Computed values

Compound & Space group & System & Functional & Remark & Result & experimental value \\
\hline
cubic antiperovskite Ca$_{3}$GeO & #221 & +3% equibiaxial strain in (001), other strain components zero & HSE06 hybrid DFT & - & calculated direct band gap 0.397 eV & Ca3GeO (Imma): optical gap 0.8 eV (from a Tauc plot for a direct gap, at room temperature, by diffuse reflectance, on a pressed powder) \\
3R-GaSe & - & uniaxial strain ε = +0.8% along [1$\bar{1}$00] & r2SCAN+D3(BJ) & - & calculated direct band gap 1.357 eV & unstrained GaSe (R3m): band gap 2.1 eV (Photoluminescence) \\
tetragonal Pd$_{2}$TiZr & #123 & -1.5% (001) biaxial strain & SevenNet-0 (machine-learned potential) & - & E(ε) − E(0) 0.978 meV/atom; mean in-plane normal stress in the tension-positive convention -0.595 GPa & - \\
tetragonal Ge$_{2}$Ni$_{2}$PdRh & #99 & - & MACE-MPA-0 (machine-learned potential) & - & G$_{VRH}$ 45.92 GPa; Hill-averaged Young's modulus 126.1 GPa; C11 193.4 GPa; C12 160.3 GPa; C13 127.3 GPa; C33 275.8 GPa & - \\
trigonal CGaTaTi & #164 & - & GGA-PBEsol & - & N(E) within ~0.2 eV of E$_{F}$ 0.290 states/eV per atom & - \\
C12H12S4 & P21/c & at 8 GPa & HSE06+D3(BJ) & doubtful: the cell isn't fully relaxed & m$_{e}$* 3.55 m₀ & - \\
tetragonal BaLaMn$_{2}$S$_{5}$ & #123 & at 2 GPa & PBEsol+DMFT & - & largest long-lived d-shell local moment in the paramagnetic state 3.773 μB; largest instantaneous d-shell moment m$_{inst}$ 3.910 μB & - \\
Ta2W3Ni & C2 & at 8 GPa & HSE06 hybrid DFT & - & volume per atom 15.5 Å³/atom & - \\
orthorhombic Au$_{3}$Ge & #59 & - & SCAN & - & 589 nm reflectivity 67.09 %; extinction coefficient at 589 nm 4.463; n(193 nm) 1.359; extinction coefficient at 193 nm 1.877 & - \\
tetragonal GeInTi$_{2}$ & #123 & - & DFT-LDA & - & N(E) within ~0.2 eV of E$_{F}$ 0.529 states/eV per atom; Fermi velocity averaged over the Fermi surface 3.828 10⁵ m/s & - \\
monoclinic Ge$_{6}$S$_{3}$Se$_{4}$Sn & #8 & - & MACE-MPA-0 (machine-learned potential) & without LO-TO splitting & highest Γ-point phonon frequency 243 cm^-1 & - \\
hexagonal GeMgZn & #194 & - & r2SCAN+SOC & - & N(E) within ~0.2 eV of E$_{F}$ 0.117 states/eV per atom & - \\
hexagonal C$_{9}$SeSr$_{9}$Te$_{2}$ & #189 & using the Ca$_{9}$Te$_{2}$SeC$_{9}$ cell parameters & r2SCAN meta-GGA & - & hole effective mass (harmonic mean over directions) 0.471 m₀ & - \\
monoclinic CHP$_{5}$O$_{3}$ & #9 & - & rVV10 & - & G$_{VRH}$ 15.88 GPa; Hill-averaged Young's modulus 41.37 GPa; isotropic Poisson ratio (VRH) 0.302 & - \\
GeBr4 & I-42m & at 3 GPa & rVV10 & - & m$_{e}$* 0.73 m₀ & - \\
tetragonal FeGe$_{2}$Mn & #123 & - & WC & - & N(E) within ~0.2 eV of E$_{F}$ 0.834 states/eV per atom; Fermi velocity averaged over the Fermi surface 2.899 10⁵ m/s; spin polarization near the Fermi level -35.46 %; highest spin moment of any atom 0.659 μB & - \\
tetragonal NiPt$_{3}$ & #123 & - & RPA@PBEsol & not the ground state; doubtful: it includes the strain energy of another functional's geometry & E$_{form}$ -0.06 eV/atom & - \\
LiAlSe2 & Aem2 & - & r2SCAN meta-GGA & doubtful & hole effective mass (harmonic mean over directions) 1.100 m₀ & - \\
cubic Ag$_{7}$Pb & #225 & - & HSE06 hybrid DFT & - & bulk modulus B$_{0}$ 76 GPa & - \\
cubic IrV$_{7}$ & #229 & - & DFT-LDA & - & isotropic Poisson ratio (VRH) 0.386; polycrystalline longitudinal sound velocity 5.948 km/s; transverse wave speed c$_{T}$ in a polycrystalline solid 2.564 km/s; Debye temperature from elastic constants 369.6 K & - \\
Co6CdHg2Si3 & Cmmm & - & GGA-PBEsol & - & mass per unit volume 10.63 g/cc; mean nearest-neighbour (NN) spacing 2.432 Å; lattice constant a 3.883 Å; cell parameter along the b axis 11.65 Å; lattice constant c 6.570 Å; mean distance d$_{avg}$ of the 12 nearest atoms from the Hg site 2.770 Å & - \\
hexagonal Pd$_{2}$Se & #194 & - & r2SCAN meta-GGA & - & volume per atom 17.4 Å³/atom & - \\
KRb3I4 & Cmmm & - & GGA-PBEsol & - & lowest zone-centre optic mode frequency (negative when imaginary) 23.83 cm^-1 & - \\
ZnCuSi2O6 & R3 & - & MACE-MPA-0 (machine-learned potential) & - & volume per atom 9.3 Å³/atom & - \\